Simulation summary

According to r2SCAN meta-GGA, lutetium carbodiimide (Lu$_{2}$(CN$_{2}$)$_{3}$) [R32, no. 155] (remark: without LO-TO splitting) has an ω$_{max}$(Γ) of 2090 cm⁻¹. In the lab, Lu2(CN2)3 (R-3c) shows a highest zone-centre phonon of 2080 cm⁻¹ (infrared). According to r2SCAN meta-GGA, ScCuSn [P63mc] has an atomic volume of 19.1 Å³ per atom. At the r2SCAN meta-GGA level, K2Pb(CO3)2 [R-3m] shows a formation energy from the elements of -1.71 eV atom⁻¹. At the r²SCAN+rVV10 level, AlGeO3 [P-31m] shows an atomic volume of 11.6 Å³ per atom. At the HSE06 hybrid DFT level, Ca$_{3}$GaN$_{3}$ [Imm2, no. 44] shows a calculated electronic band gap of 1.88 eV. At the r²SCAN, of the electrons alone, at long wavelengths level, germanous chloride (GeCl$_{2}$) [P-3, no. 147] shows a n$_{max}$ − n$_{min}$ of 0.377 and a refractive index n of 2.040. According to r²SCAN+rVV10, MgSiSr [Pnma, no. 62] has a crystallographic density D$_{x}$ of 3.08 g/cm3 and an atomisation energy per atom of 3.34 eV atom⁻¹. At the r2SCAN meta-GGA level, ZnBe2S3 [Imm2] shows a formation energy from the elements of -1.12 eV atom⁻¹. According to r2SCAN meta-GGA, RbPd4Si4 [I4/m] has a crystallographic density D$_{x}$ of 6.31 g/cm3, a ΔE vs. competing phases of -19 meV per atom, an atomisation energy per atom of 4.48 eV atom⁻¹ and a density of states at the Fermi level of 0.13 per eV per atom. According to r2SCAN meta-GGA, GePdTi [Pnma, no. 62] has a width of the photon-energy interval showing hyperbolic behaviour of 0.00 eV, a C* of 2, a CIELAB lightness of 78, a red–green coordinate a* of 0.00, a CIE b* of 2 and a fraction of incident solar radiation absorbed by a flat surface of 43 %. At the r2SCAN meta-GGA level, N$_{2}$Na$_{2}$Si [Pbcn, no. 60] shows a ΔE vs. competing phases of -23 meV per atom. According to r2SCAN meta-GGA, RaAcAu3Pb [P3m1] has a net spin moment of 0.00 μB per atom. At the r²SCAN+rVV10 level, Cl$_{6}$Pb$_{2}$Sn [P2$_{1}$2$_{1}$2$_{1}$, no. 19] shows a net spin moment of 0.00 μB per atom. At the r²SCAN+rVV10 level, Mg2PBr [I-42d] shows a formation energy from the elements of -0.97 eV atom⁻¹. At the r2SCAN meta-GGA level, F$_{6}$MgPo [R-3, no. 148] shows an atomic volume of 14.8 Å³ per atom. At the r2SCAN meta-GGA level, LiNa$_{3}$O$_{5}$W [P-1, no. 2] shows a high-frequency dielectric constant ε$_{∞}$ (r2SCAN) of 3.21. According to r²SCAN, averaged at 300 K, GePtSe [Pca2$_{1}$, no. 29] has an average effective mass of holes of 0.34 mₑ. According to r2SCAN meta-GGA, zinc-blende GaP [F-43m] has an atomic volume of 20.2 Å³ per atom. When GaP (F-43m) is measured, the volume is 20.24 Å³/atom (diffraction). According to PBEsol, with HSE06's band energies, RbInO2 [R-3m] (carriers: electrons) has an acoustic-mode share of the resistance to electron transport, to the nearest 5 percent of 0.0 % and an electron density-of-states effective mass (HSE06) of 0.30 mₑ. According to r²SCAN, for one domain at 0 K, barium metaniobate (BaNb$_{2}$O$_{6}$) [P4, no. 75] has a magnitude of d$_{33}$ along [001] of 38.1 pC/N. At the a learned potential, at 300 K with vibrations, on a structure that the potential relaxed and DFT didn't level, BCuMgPd$_{6}$ [F-43m, no. 216] shows a volume at 300 K from a machine-learned potential including vibrational effects of 14.01 Å³ per atom. According to HSE06 hybrid DFT, P$_{2}$S$_{6}$Sn [R3, no. 146] has a calculated minimum direct band gap of 2.40 eV. At the r2SCAN meta-GGA level, CaYCuAs2 [P63mc] shows a net spin moment of 0.00 μB per atom. According to r²SCAN+rVV10, C$_{2}$O$_{7}$Ti$_{2}$ [P2/m, no. 10] has a net spin moment of 0.00 μB per atom.